Simulation summary

[AM05] ZrSrTe6, sheet, -0.75% biaxial strain in its plane: mean density of states in a window of roughly ±0.2 eV centred on EF = 0.367 states/eV per atom
[DFT (PBE)] rock-salt TaC [Fm-3m]: mean density of states in a window of roughly ±0.2 eV centred on EF = 0.321 states/eV per atom, mean Fermi velocity ⟨vF⟩ = 9.444 10⁵ m/s, modulus of rigidity (Hill average) = 218.5 GPa, E_Hill = 535.8 GPa, single-crystal elastic constant C11 = 727.5 GPa, single-crystal elastic constant C12 = 125.3 GPa [measured: shear modulus = 221 GPa, Young's modulus = 560 GPa, C11 = 595 GPa (B1, single crystal, ultrasonics), C12 = 150 GPa (B1, single crystal, neutron data)]
[DFT (PBEsol)] ErP [Fm-3m] (remark: not the ground state): mean density of states in a window of roughly ±0.2 eV centred on EF = 3.733 states/eV per atom, mean Fermi velocity ⟨vF⟩ = 0.658 10⁵ m/s, spin polarization P close to the Fermi level = -91.56 %, max. atomic spin moment ms = 2.673 Bohr magnetons [measured: ordered moment = 5.7 μB (powder, for Er, neutron diffraction)]
[PW91] BiInCs2Cl6 [No. 123], +1.5% shear strain between [110] and [001] (remark: doubtful): mean density of states in a window of roughly ±0.2 eV centred on EF = 0.168 states/eV per atom
[vdW-DF-cx] Si3C [P21/m]: mean density of states in a window of roughly ±0.2 eV centred on EF = 0.154 states/eV per atom
[DFT (r2SCAN)] Cu5IrNbTi3 [No. 38], at 8 GPa: mean density of states in a window of roughly ±0.2 eV centred on EF = 0.482 states/eV per atom
[vdW-DF-cx] AuGaTe2 [C2/m]: mean density of states in a window of roughly ±0.2 eV centred on EF = 0.499 states/eV per atom, mean Fermi velocity ⟨vF⟩ = 8.328 10⁵ m/s
[PBE+D3(BJ)] NbWO4 [No. 187]: mean density of states in a window of roughly ±0.2 eV centred on EF = 0.436 states/eV per atom
[SCAN] Al2NiTa [No. 139]: mean density of states in a window of roughly ±0.2 eV centred on EF = 0.720 states/eV per atom, mean Fermi velocity ⟨vF⟩ = 2.933 10⁵ m/s
[DFT (r2SCAN)] Zr5CN4 [No. 12], +2% biaxial strain in the (100) plane: mean density of states in a window of roughly ±0.2 eV centred on EF = 0.286 states/eV per atom, E_strain = 14.94 meV per atom, mean biaxial stress (tension positive) = 9.732 GPa
[AM05] CuNiRh2 [No. 8]: mean density of states in a window of roughly ±0.2 eV centred on EF = 1.465 states/eV per atom, mean Fermi velocity ⟨vF⟩ = 2.047 10⁵ m/s
[vdW-DF-cx] In3Ag3Au2 [No. 25], -4.5% uniaxial strain along [100], other dimensions held: mean density of states in a window of roughly ±0.2 eV centred on EF = 0.264 states/eV per atom
[TPSS] fluorite-type NiSi2: mean density of states in a window of roughly ±0.2 eV centred on EF = 0.304 states/eV per atom, mean Fermi velocity ⟨vF⟩ = 6.516 10⁵ m/s
[DFT (PBE)] CuGe2HfO5 [No. 156]: mean density of states in a window of roughly ±0.2 eV centred on EF = 0.249 states/eV per atom, max. atomic spin moment ms = 0.000 Bohr magnetons
[DFT (PBEsol)] NiRuSi4 [No. 123]: mean density of states in a window of roughly ±0.2 eV centred on EF = 0.352 states/eV per atom
[DFT (PBE)] CoFe2Pd [No. 187], on the lattice of MnFe2Co (remark: doubtful): mean density of states in a window of roughly ±0.2 eV centred on EF = 1.554 states/eV per atom, spin polarization P close to the Fermi level = 29.03 %